Computed values

According to vdW-DF-cx, Zn2InSb2 (I4/mmm, No. 139) (-2.4% biaxial strain in the (110) plane) has a cell volume per atom of 24 Å³/atom.
At the r2SCAN meta-GGA level, WPt4 (I4/m, No. 87) (+2.4% biaxial strain in the (110) plane) shows a cell volume per atom of 16 Å³/atom.
According to PET-OMat-S (machine-learned potential), Sc4MnRu (Pmmn) has a cell volume per atom of 20 Å³/atom.
According to r2SCAN meta-GGA, La2Cu3ZnSn4 (P-4m2, No. 115) (+0.75% biaxial strain in the (001) plane) has a cell volume per atom of 22 Å³/atom.
According to PET-OMat-S (machine-learned potential), ordered Cs0.5K0.5GeP (P3m1, No. 156) has a cell volume per atom of 28 Å³/atom.
At the HSE06 hybrid DFT level, RbMgBiCl6 (P312, No. 149) (at 3 GPa) shows a cell volume per atom of 28 Å³/atom.
At the DFT (PBEsol) level, TiCr5Ga2 (P-4m2) shows a cell volume per atom of 12 Å³/atom.
According to MACE-MPA-0 (machine-learned potential), PdAuAg2 (P-3m1, No. 164) has a cell volume per atom of 21 Å³/atom.
As measured, LuPo (Fm-3m) has a volume of 29.20 Å³/atom (diffraction). According to WC, lutetium polonide (LuPo) (P6_3/mmc, No. 194) has a cell volume per atom of 30 Å³/atom.
As measured, C10H12N2 (Cc) at ambient pressure has a volume of 8.86 Å³/atom (100 K, diffraction). According to rVV10, C10H12N2 (Cc, No. 9) (at 2 GPa) (remark: doubtful: the cell isn't fully relaxed) has a cell volume per atom of 8 Å³/atom.
According to DFT (PBEsol), Ca2V3O8 (C2/m, No. 12) (+1.5% biaxial strain in the (001) plane) has a cell volume per atom of 12 Å³/atom.
At the PET-OMAD-S (machine-learned potential) level, Ga4NP2As (Pm, No. 6) shows a cell volume per atom of 18 Å³/atom.
At the PET-MAD-S 1.6 (machine-learned potential) level, cesium hexafluoroaurate (CsAuF6) (R-3, No. 148) shows a cell volume per atom of 18 Å³/atom.
Measurements on BN (F-43m) at ambient pressure find a volume of 5.91 Å³/atom (diffraction). According to r²SCAN+rVV10, rhombohedral boron nitride (at 1.5 GPa) has a cell volume per atom of 8 Å³/atom.
At the MACE-MPA-0 (machine-learned potential) level, In2ZnN (Cmcm, No. 63) (-3% uniaxial strain along [100]) shows a cell volume per atom of 17 Å³/atom.
At the r2SCAN meta-GGA level, Sc2Ti6N (Fm-3m, No. 225) (+3% uniaxial strain along [001]) shows a cell volume per atom of 17 Å³/atom.